Simulation summary

ordered Mg0.6Zn0.4S (space group Immm), -2% uniaxial strain along [010] by PBEsol => theoretical smallest valence-to-conduction band gap at the same k-point 1.169 eV
ordered Al1.5Ga0.5O3 (space group R3), at 4 GPa by SCAN => theoretical smallest valence-to-conduction band gap at the same k-point 6.004 eV; vs expt.: Al1.5Ga0.5O3 (alloy, R-3c): band gap 7.88 eV (film, XPS energy-loss onset)
cubic SrTiO3 (space group Pm-3m) by GW (G0W0@PBE) => theoretical smallest valence-to-conduction band gap at the same k-point 3.680 eV; vs expt.: smallest direct gap 3.75 eV (cubic perovskite)
ordered Sn0.125Si0.875C (space group R3m), -1.5% uniaxial strain along [0001] by PBEsol+D3 (remark: doubtful: the gap is so narrow that the bands may be crossed or inverted) => theoretical smallest valence-to-conduction band gap at the same k-point 1.821 eV